DFT results

1. MnCo4Ni3 (P-4m2), -1% uniaxial strain along [001]: DFT-PBEsol near-Fermi-level density of states (DOS, window half-width ≈ 0.2 eV) 0.960 states/eV per atom, spin polarisation in the vicinity of the Fermi level -26.01 %, highest spin magnetic moment among all atomic sites 3.006 μB, elastic strain energy 0.556 meV atom⁻¹, uniaxial stress σ (positive in tension) -1.578 GPa
2. MgGeO₂ (P4/nmm): vdW-DF-cx effective mass of electrons 0.45 m0
3. LiLaSb₂ (P4/nmm), -2.25% equibiaxial strain in (001): DFT-PBE theoretical energy gap 0.00 eV
4. lutetium scandium oxide (P3m1): DFT-PBE (remark: doubtful: the cell is unstable against strain in DFT) C11 265.8 GPa, C12 153.7 GPa, C13 104.8 GPa, C33 178.8 GPa, C44 79.32 GPa
5. alpha-trisilicon tetranitride, -3% equibiaxial strain in (0001): GFN1-xTB (tight binding) theoretical energy gap 5.24 eV [measured: unstrained Si3N4 (P31c): optical gap 5.6 eV (powder, diffuse reflectance edge)]
6. Bi₂FeAlO₆ (R3), under uniaxial strain of +3% in the [0001] direction, other dimensions fixed: PW91 (remark: doubtful) effective mass of electrons 8.67 m0
7. TaNbC₂ (P-6m2): PET-OMat-S (machine-learned potential) GH 102.7 GPa, modulus of elasticity (Hill average) 273.6 GPa, C11 440.7 GPa, C12 177.1 GPa, C13 151.7 GPa, C33 607.9 GPa
8. Si₂AsP, atomically thin sheet, biaxial in-plane strain ε = +1%: DFT-PBE (remark: doubtful) ionisation energy 5.64 eV